Calculations on a neutral nitrogen vacancy (VN) (next to 3 Hf and 3 Nb) in ordered Hf1.5Zr0.5NbN3 (space group No. 187) (simulation box of 48 atoms) with GGA-PBEsol yield an average DOS within approximately ±0.4 eV of the Fermi level of 0.348 states/eV per atom.
With r²SCAN, we obtain for a neutral germanium vacancy (VGe) in Pt4Pd5Ge4 (space group No. 2) (simulation box of 26 atoms) a mean outward NN displacement Δr around the defect of -0.024 Å and a displacement d_max of the most displaced host atom of 0.097 Å.
Calculations on an oxygen atom occupying a nitrogen lattice site (ON) (site 2 of 2) in Hf5N4 (space group No. 166) (substituted fraction x = 1/16) with vdW-DF3-opt2 yield an average DOS within approximately ±0.4 eV of the Fermi level of 0.418 states/eV per atom.
Calculations on PbCu2O2 (space group No. 141) with GGA-PBEsol yield an average volume per atom of 14.7 A^3/atom. Experimentally, PbCu2O2 (C2/c) has a volume of 15.08 Å³/atom (diffraction).
Calculations on Mn2Al (space group I4/mmm) with PBEsol+DMFT yield a maximum dynamically screened moment of a d shell in the paramagnetic state of 0.337 μ_B and a maximum instantaneous local moment of a d shell of 2.005 μ_B.
With DD-RSH-CAM, we obtain for a selenium atom occupying a tellurium lattice site (SeTe) in ZrOTe (space group No. 129) (substituted fraction x = 1/8) a computed largest energy gap near the Fermi level of 1.359 eV and a computed occupied-unoccupied gap of 1.359 eV.
Calculations on BaNb2O6 (space group No. 55) with revPBE0+SOC yield a computed largest energy gap near the Fermi level of 4.919 eV and a computed occupied-unoccupied gap of 4.919 eV. Experiment gives BaNb2O6 (C2221) a band gap of 3.84 eV (powder, diffuse reflectance).
Calculations on a (100)-oriented surface of Ca2Ir2Ni (space group No. 71) (film 6.5 angstroms in thickness) with PET-OMat-S (machine-learned potential) yield a specific surface energy of 1.20 J m⁻².